Calculated properties

Crystal, Symmetry, System, measured, Functional, Remark, Result
TlGeI₃, Cmcm, "neutral Ge-on-I antisite defect (Ge_I) (site 2 of 2), 30-atom cell, from the pure elements", -, MACE-MPA-0 (machine-learned potential), -, defect formation energy 2.60 eV
HfTiCo2Sb2, R3m, "neutral Hf-on-Sb antisite (4-fold site), 24-atom cell", -, PBEsol, -, mean outward shift of the defect site's first shell of neighbours -0.043 Å; largest shift of a host atom 0.087 Å
TaSnSe₄, P2/m, "neutral Sn interstitial (Snᵢ), 24-atom cell, from the pure elements", -, LDA, doubtful: it includes the strain energy of another functional's geometry, defect formation energy 0.20 eV
WMoS₄, Pm, "2D form, 2 layers", -, HSE06@PBE, doubtful, ionization potential 5.55 eV
TiHfCN, P4/mmm, "(110) surface, 6.7 Å film", -, WC, doubtful: it includes the strain energy of another functional's geometry, surface energy 1.76 J/m²
Mg2SnSiN4, C2, "Ge substituting for Si, 1 in 4", -, PBE, doubtful: it includes the strain energy of another functional's geometry, substitution energy 2.42 eV
TiPBr, P3m1, -, -, PET-OMat-S+D3(BJ) (machine-learned potential), without LO-TO splitting, top optical phonon 378 cm⁻¹
RuSi₂, Fm3̄m, -, -, PBE+rVV10L, -, density of states within about 0.4 eV of the Fermi level 0.636 states/eV per atom
TiMoS₃Se, P3m1, "Bi atom occupying a Ti lattice site (Bi_Ti), 1 in 4", -, r²SCAN+D3(BJ), -, lattice constant a 3.316 Å; lattice constant c 12.50 Å; mean distance from the doped site to its 6 nearest neighbours 2.725 Å; change in volume per atom 3.702 %
sodium sulfate-V, -, -, "a = 5.868, b = 9.829, c = 12.302 Å (diffraction, on the paper's own axes)", r2SCAN, -, lattice constant a 5.856 Å; lattice constant b 9.732 Å; lattice constant c 12.27 Å
tetragonal sodium niobate, P4/mbm, -, NaNbO3 (Pbcm): volume = 11.89 Å³/atom (diffraction), rev-vdW-DF2, -, volume 12.1 Å³ per atom
CsHClF, Ima2, "S substituting for Cl, 1 in 8", -, PBEsol, doubtful, largest spin moment on one atom 0.242 μB
manganese tungstate, P2/c, -, -, SCAN, -, net moment 0.83 μB per atom
BaSrTiPbO6, Pmm2, -, -, PBE, -, bulk modulus 92 GPa
Mo₂CuNiAl₈, P4/mmm, -, -, PW91, -, density of states within about 0.4 eV of the Fermi level 0.194 states/eV per atom
AlTaO4, C2/c, "(010) surface, 5.0 Å film", -, PBEsol, -, mean distance to the nearest neighbour 1.837 Å; distance between the film's outermost nuclei 4.229 Å; shortest distance between two atoms 1.752 Å
In2Al2SSe3, P3m1, -, -, PET-OMat-S+D3(BJ) (machine-learned potential), -, volume 25.7 Å³ per atom
La, -, "(0001) film, about 9 Å thick, with Y for the outermost La", -, LDA, -, work function 3.44 eV
RbMnSb, P4/nmm, "Mg atom occupying a Mn lattice site (Mg_Mn), under -1.5% of biaxial strain in the (001) plane (on the ordered crystal's own axes), 1 in 8", -, PBEsol, -, calculated widest gap near the Fermi level 0.480 eV; calculated gap between filled and empty levels 0.480 eV
CdZnCl₄, C2/m, "2D form, 2 layers", -, optB88-vdW, -, ionization potential 8.04 eV
TlGaSeS, Fmmm, -, -, PBEsol, -, energy of formation -0.57 eV per atom
MnFe3, Cmmm, -, -, MEAM (force field), -, bulk modulus 165 GPa
MgCdSSe, P3m1, "(11-20) surface, 6.3 Å film", -, PBEsol, -, electron affinity 3.74 eV
nickel selenide, P4/nmm, "2D form, 1 layer", -, PBE+D3(BJ), doubtful, energy of formation -0.05 eV per atom
(001)-oriented CuNi₃Sn₂ surface, Immm, 6.4 Å film, -, PBE, -, mean distance to the nearest neighbour 2.560 Å; distance between the film's outermost nuclei 4.125 Å; shortest distance between two atoms 2.477 Å
In₄PAs₃, Pmm2, "Te atom occupying an As lattice site (Te_As) (site 1 of 2), 1 in 12", -, PBEsol, -, lattice constant a 4.302 Å; lattice constant b 8.607 Å; lattice constant c 6.089 Å; mean distance from the doped site to its 4 nearest neighbours 2.879 Å; change in volume per atom 2.483 %
(010)-oriented C54 titanium disilicide surface, Fddd, 10.3 Å film, -, AM05, -, density of states within about 0.2 eV of the Fermi level 0.571 states/eV per atom
Zr₃GeO₈, Cmmm, "neutral H at an interstitial site (Hᵢ), 24-atom cell", -, PBEsol, -, largest shift of a host atom 0.288 Å
(101̄0)-oriented Mg₅Ge surface, R32, 9.4 Å film, -, PBEsol, -, work function 3.58 eV
Fe2PCl, P4mm, "sheet, 2 layers", -, rev-vdW-DF2, doubtful, cleavage energy 0.46 J/m²
InAlGa₂O₆, R3, -, -, SevenNet-l3i5 (machine-learned potential), -, shear modulus (Hill average) 81.24 GPa; Young's modulus (Hill average) 212.9 GPa; elastic constant C11 332.5 GPa; elastic constant C12 153.6 GPa; elastic constant C13 107.4 GPa; elastic constant C33 294.0 GPa
Ga₂Al₂GeO₈, C2/m, "neutral Cu at an interstitial site (Cuᵢ), 26-atom cell, from the pure elements", -, PET-OMat-S (machine-learned potential), -, defect formation energy 2.85 eV